PBEsol gives TaRuCoAl (P4mm) ((001) biaxial strain, ε = -0.75%) an εzz (z normal to the (001) plane) of 0.575 %. PBEsol gives GeHfO4 (Cmmm) a K0 of 228 GPa. In the lab, GeHfO4 (I41/a) shows a bulk modulus of 242 GPa (high-pressure angle-dispersive powder X-ray diffraction). PBE+U predicts that NiBi2VO6 (R3) has an a of 5.611 angstrom and a c lattice constant of 13.86 angstrom. PBE gives pyrite-type tin dioxide (Pa-3) (at 8 GPa) (remark: doubtful) a hole effective mass (harmonic mean over directions) of 2.304 m₀. HSE03 gives KSc2CuO4 (C2/m) (at 8 GPa) a calculated band gap Eg of 4.06 eV. PBE gives iridium monosilicide (IrSi) (P2_13) a K0 of 249 GPa. LDA predicts that InSbSeTe2 (R3m) (+1.5% uniaxial deformation along [1-100]) has an E_strained − E_unstrained of 1.175 meV atom⁻¹ and a uniaxial normal stress (compression negative) of 0.879 GPa. r²SCAN+rVV10 gives Cu3Au3Sn2 (R-3m) (remark: doubtful: it includes the strain energy of another functional's geometry) a formation energy per atom of 0.09 eV per atom. HSE06 predicts that SnSc2Te4 (R-3m) (with the lattice vectors of GeSc2Te4) has a calculated direct gap Eg,dir of 1.179 eV. PBE0@PBE gives WMo2S6 (Cm) a calculated direct gap Eg,dir of 2.147 eV. r2SCAN gives RuCrCN (P6_3mc) (at 2.5 GPa) a calculated band gap Eg of 0.00 eV. PBE+U gives Ba4Hf3VO12 (P4/mmm) a volume of 14.3 Å³ per atom. rev-vdW-DF2 gives ordered ZnS0.25Se0.75 (Pmm2) a density of states N(E) averaged over approximately EF ± 0.2 eV of 0.163 states/eV per atom. PBEsol gives CoNiCu (C2) ((010) biaxial strain, ε = -3%) a volume of 10.3 Å³ per atom. r2SCAN gives CoPt2Si6 (Immm) a formation energy per atom of -0.45 eV per atom. rSCAN predicts that anti-rutile dititanium nitride ((001) biaxial strain, ε = -2.4%) has a density of states N(E) averaged over approximately EF ± 0.2 eV of 0.460 states/eV per atom.